Computed values

* Cs20K6Si6O25 [P1]: DFT (r2SCAN) atomic volume 24.9 Å^3/atom
* IrGaSn [P4/nmm]: DFT (r2SCAN) ρ_calc 10.97 g/cm^3, signed distance to the hull of all other phases (positive above) 105 meV/atom, E_coh per atom 4.70 eV per atom, DOS at E_F 0.54 per eV per atom
* PrTiGe [P4/nmm]: DFT (r2SCAN) atomic volume 23.1 Å^3/atom [experiment: volume 22.24 Å³/atom (diffraction)]
* NaScSe2 [R-3m]: DFT (r2SCAN) ρ_calc 4.08 g/cm^3, signed distance to the hull of all other phases (positive above) -137 meV/atom, E_coh per atom 4.38 eV per atom
* CePdP [P63/mmc]: r2SCAN+rVV10 maximum magnetic moment on an individual atom 0.97 Bohr magnetons, net magnetization 0.00 T, magnitude of the spin polarization at the Fermi level 0.0 %, energy gain of the FM state over the most stable alternative spin configuration -3 meV per magnetic atom
* KNaLaTaO5 [P4/nmm]: DFT (r2SCAN) formation enthalpy -3.00 eV per atom
* LiCrGe2O6 [Cm]: r2SCAN+U maximum magnetic moment on an individual atom 2.38 Bohr magnetons, net magnetization 0.00 T, energy gain of the FM state over the most stable alternative spin configuration -28 meV per magnetic atom [experiment: LiCrGe2O6 (P21/c): ordered moment 2.33 μB (for Cr)]
* LaTeBr [Pmmn]: TASK calculated TASK band gap indirectness (E_dir − E_g) 0.29 eV
* NiRh2Sb2Te4 [Pmn21]: DFT (r2SCAN) ρ_calc 8.11 g/cm^3, E_coh per atom 3.69 eV per atom, DOS at E_F 0.484 per eV per atom
* Cs2Sn2O3 [I213]: hybrid DFT (HSE06) calculated electronic band gap 2.14 eV
* Sn–V_O pair (threefold O site) in polar-phase HfO2 for Δμ(O) = −2 eV: hybrid DFT (HSE06) thermal ionization energy of the first trapped electron 3.28 eV, vertical trap depth of the first electron 4.78 eV, BE 0.171 eV
* Pt2Al [Fm-3m]: DFT (PBE) net magnetic moment μ 0.00 μ_B/atom
* Li5O2(OH) [P21/m], element: Li, temperature: 600, vacancies: 2: PET-MAD corrected by r2SCAN, by classical dynamics E_a for Li diffusion (2% Li-site vacancies, DFT-corrected MLIP-MD) 0.59 eV
* (NO2)ClO4 [C2/c]: DFT (r2SCAN) formation enthalpy 0.04 eV per atom [experiment: formation enthalpy 8.7 kcal/mol (solid, 298 K)]
* MgSc2S4 [Fd-3m]: r2SCAN+rVV10 net magnetic moment μ 0.00 μ_B/atom
* B4 MgS: r2SCAN+U, scaled to measurement r2SCAN+U-derived photon energy of Mn(II) emission 2.37 eV
* Sm6PdCd2 [P-62m]: DFT (r2SCAN) atomic volume 29.1 Å^3/atom
* BaThIr7(0001) surface [R-3m]: DFT (PBE) work function φ 2.25 eV
* K3Cu3Nb2Se8 [C2/c]: hybrid DFT (HSE06) calculated electronic band gap 2.42 eV
* AcInGe [I41md]: DFT (r2SCAN) ρ_calc 7.93 g/cm^3, signed distance to the hull of all other phases (positive above) 29 meV/atom, E_coh per atom 3.94 eV per atom, DOS at E_F 0.29 per eV per atom
* Th2CN(001) surface [I41/amd]: DFT (PBE) work function φ 1.89 eV
* AcCuSe2 [Cmc21]: hybrid DFT (HSE06) calculated electronic band gap 0.96 eV
* Nb5B8S2 [P-3m1]: DFT (r2SCAN) formation enthalpy -0.86 eV per atom
* Pb2Zn(BO3)2 [R-3]: hybrid DFT (HSE06) calculated electronic band gap 3.99 eV